r2SCAN meta-GGA gives neutral antisite K on the Cs sublattice in CsKH₂F₄ (I422, No. 97) (in-plane strain: -1.5% biaxial, plane: (001), cell size: 32 atoms, μ_i = μ_i(pure element)) (remark: doubtful: it includes the strain energy of another functional's geometry) a defect formation enthalpy ΔH_f of -0.3 eV.
RPBE predicts that a 2D sheet of Zr₄TeS₃Se₄ (remark: doubtful) has an ionization potential of 5.5 eV.
r2SCAN meta-GGA predicts that Cd₂InGa₃S₈ (C2, No. 5) has a density of 4.006 g/cm3, an avg. NN distance r_NN of 2.316 Å, a lattice parameter along the a axis of 7.985 Å, a cell parameter along the b axis of 10.49 Å, a c-axis lattice parameter of 7.969 Å and an angle β between the conventional lattice vectors a and c of 90.02 deg.
DFT (PBEsol) gives Pb2Sn2S3Se (P1) (remark: doubtful: the k-points may have missed a band edge, or a crossing of bands) a calculated occupied-unoccupied gap of 0.106 eV.
DFT (PBE) predicts that KSn₃P₃ (Pnma, No. 62) has a ΔE_f of -0.2 eV per atom.
HSE06 hybrid DFT gives a 2D sheet of Mg₂SiSe₆S (R3, No. 146) (2-layer) (remark: doubtful: the step to a band edge, which was taken from another method's bands, may not hold here) a calculated bandgap energy of 0.9 eV.
rev-vdW-DF2 gives a 2D sheet of α-SnS (1 layer thick) a cleavage energy of 0.5 J/m2.
PW91 gives substitutional N on the O site (next to 1 W) in MoWO₆ (P4mm, No. 99) (site fraction 1/24) a total magnetic moment per cell of 0.999 μB and a maximum spin magnetic moment on a single atom of 0.374 μB.
DFT (PBE) predicts that a tetragonal HfO₂(1 0 1) slab (11.9 Å thick layer) has a γ_surf of 1.1 J/m2.
revPBE predicts that the (10-10) surface of LiAg (P63/mmc) (12.7 Å film) has a DOS near E_F (about ±0.2 eV) of 0.359 states/eV per atom.
DFT (PBEsol) predicts that a neutral vacancy on the C sublattice in Pu2C3-type La₂C₃ (40-site supercell) has a DOS near E_F (about ±0.4 eV) of 0.541 states/eV per atom.
DFT (PBE) gives Pb₂TeSe (P4/mmm, No. 123) a ΔH_mix relative to PbTe (Fm3̄m) and PbSe (Fm3̄m) of 31.55 meV/atom.
DFT (PBEsol) predicts that a CoNi₂Cu₂(1 1 0) slab (I4/mmm, No. 139) (3.5 Å thick layer) has a DOS near E_F (about ±0.2 eV) of 1.312 states/eV per atom, a spin polarization ratio near the Fermi energy of -70.71 % and a maximum spin magnetic moment on a single atom of 1.811 μB.
HSE06@PBE gives MgZn₂O₃ (Immm, No. 71) a calculated direct band gap of 4.322 eV. In experiments on MgZn2O3 (alloy, P63mc), the band gap is 3.99 eV (film, optical transmission).
PET-OMAD-S+D3(BJ) (machine-learned potential) predicts that a ScNbSi₂(1 1 0) slab (Pmn2₁, No. 31) (9.8 Å thick layer) has a γ_surf of 2.6 J/m2.
DFT-LDA gives orthorhombic PtSi (Pnma) a DOS near E_F (about ±0.2 eV) of 0.246 states/eV per atom.
r2SCAN meta-GGA predicts that Ag substituting for Li in Li (Im-3m) (1 in 54) has an energy of substitution of -0.4 eV.
DFT (PBEsol) gives MoFePt₂ (P4/mmm, No. 123) a calculated bandgap energy of 0.0 eV.
DFT (PBEsol) predicts that a SnSi₂Ge₃(112̄0) slab (P3m1, No. 156) (6.1 Å slab, dangling bonds saturated with H) has a surface energy referenced to the bulk and molecular H₂ of 0.242 J/m2.
DFT (PBEsol) predicts that substitutional Sb on the Te site (site 3 of 3) in Mg₂Zn₂SeTe₃ (Pm, No. 6) (+2% biaxial strain in the (001) plane ({0001} of the parent hexagonal lattice), 1 in 12 substituted) has an energy of substitution of 2.1 eV.
r2SCAN meta-GGA predicts that a SrHBr(1 0 0) slab (P4/nmm, No. 129) (10.5 Å thick layer) has a γ_surf of 0.5 J/m2.
PBEsol+D3 gives a 2D sheet of LiAuI₄ (P2₁/c, No. 14) (1 layer thick) an electron affinity (EA) of 5.2 eV.
r2SCAN meta-GGA gives In₃AlGaP₅ (Cm, No. 8) (remark: doubtful: it includes the strain energy of another functional's geometry) a ΔE_f of -0.5 eV per atom.
DFT (PBEsol) gives neutral antisite Ga on the In sublattice in AlInGa₂P₄ (I4̄2m, No. 121) (32-site supercell) a mean outward relaxation of the nearest neighbours around the defect of -0.130 Å and a max. displacement of host atoms of 0.132 Å.